- Ca3SiO in P63/mmc: HSE06 calculated least direct gap 0.95 eV, density 2.60 g/cm³, energy above competing phases 23 meV/atom; vs observed: Ca3SiO (Pnma): band gap = 0.87 eV (powder, diffuse reflectance)
- In1 K1 O8 S2 in R-3: r²SCAN energy of formation -1.76 eV/atom